| Formula | Space group | Case | measured | Functional | Result |
|---|---|---|---|---|---|
| ordered AlP0.5As0.5 | P-4m2 | - | - | r²SCAN | lowest q = 0 optical phonon frequency ν_opt (minus sign if imaginary) 94.40 cm^-1 |
| wurtzite lithium fluoride | P6_3mc | biaxially strained by -1% in the (11-20) plane | unstrained LiF (Fm-3m): electronic permittivity = 1.92 | GGA-PBEsol | lowest q = 0 optical phonon frequency ν_opt (minus sign if imaginary) 146.5 cm^-1; mean electronic dielectric constant ε∞ 1.908 |
| C2 Si1 Ti1 | P3m1 | - | - | GGA-PBE | lowest q = 0 optical phonon frequency ν_opt (minus sign if imaginary) 95.33 cm^-1; mean electronic dielectric constant ε∞ 12.59; long-wavelength refractive index n∞ averaged over polarisation directions 3.548 |
| Al3 Cd1 | P-6m2 | - | - | PET-MAD-S 1.6 (machine-learned potential) | lowest q = 0 optical phonon frequency ν_opt (minus sign if imaginary) 53.86 cm^-1 |
| Ag1 Li7 O4 | P-43m | - | - | MACE-MPA-0 (machine-learned potential) | lowest q = 0 optical phonon frequency ν_opt (minus sign if imaginary) -50.06 cm^-1 |
| Cd1 Ge1 Pb1 Se4 | I-4 | - | - | PET-MAD-S 1.6 (machine-learned potential) | lowest q = 0 optical phonon frequency ν_opt (minus sign if imaginary) 31.62 cm^-1 |
| ordered Cd0.5Zn0.5SnSb2 | I-4 | - | - | GGA-PBE | lowest q = 0 optical phonon frequency ν_opt (minus sign if imaginary) 38.16 cm^-1 |
| K5 Rb1 S6 | Amm2 | - | - | GGA-PBE | lowest q = 0 optical phonon frequency ν_opt (minus sign if imaginary) 67.48 cm^-1 |
| C1 Ga1 Ge1 Ta1 | R3m | - | - | PET-OMAD-S (machine-learned potential) | lowest q = 0 optical phonon frequency ν_opt (minus sign if imaginary) 38.40 cm^-1 |
| CsCl-type PdAl | - | biaxially strained by -0.5% in the (110) plane | - | MEAM (force field) | lowest q = 0 optical phonon frequency ν_opt (minus sign if imaginary) 254.8 cm^-1 |
| ordered Ba0.5Sr0.5ZrO3 | Amm2 | - | - | SevenNet-0+D3(BJ) (machine-learned potential) | lowest q = 0 optical phonon frequency ν_opt (minus sign if imaginary) -29.54 cm^-1 |
| Hf5Zr3N8 | Cm | - | - | PET-OMAD-S (machine-learned potential) | lowest q = 0 optical phonon frequency ν_opt (minus sign if imaginary) 86.95 cm^-1 |
| NbSe2 (niobium(IV) selenide) | R-3m | - | - | r2SCAN+rVV10 | lowest q = 0 optical phonon frequency ν_opt (minus sign if imaginary) 150.1 cm^-1 |
| In3 O6 Sc1 | R3 | - | - | GGA-PBE | lowest q = 0 optical phonon frequency ν_opt (minus sign if imaginary) 125.8 cm^-1; mean electronic dielectric constant ε∞ 4.877; long-wavelength refractive index n∞ averaged over polarisation directions 2.208; birefringence (ne − no) -0.067 |
| Al4 Cu1 Ir1 | P4/mmm | - | - | PET-OMat-S (machine-learned potential) | lowest q = 0 optical phonon frequency ν_opt (minus sign if imaginary) 96.80 cm^-1 |
| L10 iron palladium | - | - | - | GGA-PBE | lowest q = 0 optical phonon frequency ν_opt (minus sign if imaginary) 173.4 cm^-1 |
| ordered Ga0.5Al0.5As | P3m1 | biaxially strained by -2% in the (0001) plane | - | AM05 | lowest q = 0 optical phonon frequency ν_opt (minus sign if imaginary) 60.76 cm^-1 |
| ThRu2 | Fd-3m | +2% biaxial strain in the (001) plane | - | CHGNet 0.3.0 (machine-learned potential) | lowest q = 0 optical phonon frequency ν_opt (minus sign if imaginary) -80.05 cm^-1 |
| Ag3 Au1 In3 Sb1 | Pmm2 | - | - | PET-OMAD-S (machine-learned potential) | lowest q = 0 optical phonon frequency ν_opt (minus sign if imaginary) -32.79 cm^-1 |
| Cu3Au-type PdCu3 | - | - | - | PET-OMAD-S (machine-learned potential) | lowest q = 0 optical phonon frequency ν_opt (minus sign if imaginary) 147.3 cm^-1 |
| ordered In0.5Al0.5P | P-4m2 | - | - | GFN1-xTB (tight binding) | lowest q = 0 optical phonon frequency ν_opt (minus sign if imaginary) 67.51 cm^-1 |
| O4 Ta1 Ti1 | Pmn2_1 | - | - | PET-OMat-S (machine-learned potential) | lowest q = 0 optical phonon frequency ν_opt (minus sign if imaginary) 65.08 cm^-1 |
| B2 AuCd | Pm-3m | +2.4% biaxial strain in the (001) plane, other dimensions held | - | revPBE | lowest q = 0 optical phonon frequency ν_opt (minus sign if imaginary) 100.7 cm^-1 |
| KBe2BO3F2 | R32 | - | refractive index = 1.492 (at 400 nm, in the basal plane), size of the birefringence = 0.08 (single crystal, at 200 nm) | GGA-PBEsol | lowest q = 0 optical phonon frequency ν_opt (minus sign if imaginary) 77.18 cm^-1; mean electronic dielectric constant ε∞ 2.221; long-wavelength refractive index n∞ averaged over polarisation directions 1.490; birefringence (ne − no) -0.092 |
| half-Heusler NbCoSb | F-43m | biaxially strained by +0.8% in the (001) plane | - | PET-OMAD-S (machine-learned potential) | lowest q = 0 optical phonon frequency ν_opt (minus sign if imaginary) 182.8 cm^-1 |
| Sr3Tc2O8 | R-3m | - | - | PET-OMat-S (machine-learned potential) | lowest q = 0 optical phonon frequency ν_opt (minus sign if imaginary) -109.7 cm^-1 |
| AlBN2 | P3m1 | -3% biaxial strain in the (0001) plane | - | PET-OMAD-S (machine-learned potential) | lowest q = 0 optical phonon frequency ν_opt (minus sign if imaginary) 164.5 cm^-1 |
| Na2O (sodium monoxide) | Pn-3m | - | - | r²SCAN | lowest q = 0 optical phonon frequency ν_opt (minus sign if imaginary) -43.66 cm^-1 |
| CuZnO2 | R3m | - | - | GGA-PBEsol | lowest q = 0 optical phonon frequency ν_opt (minus sign if imaginary) 74.92 cm^-1 |
| ordered YSc0.5In0.5N2 | I4/mmm | - | - | PET-OMAD-S+D3(BJ) (machine-learned potential) | lowest q = 0 optical phonon frequency ν_opt (minus sign if imaginary) 118.5 cm^-1 |
| hexagonal diamond elemental tin | - | biaxially strained by -1% in the (11-20) plane | - | PET-OMat-S (machine-learned potential) | lowest q = 0 optical phonon frequency ν_opt (minus sign if imaginary) 29.32 cm^-1 |
| ordered Hf0.25Zr0.5Ti0.25O2 | I-42m | biaxially strained by -2% in the (110) plane | - | MACE-MPA-0 (machine-learned potential) | lowest q = 0 optical phonon frequency ν_opt (minus sign if imaginary) 59.63 cm^-1 |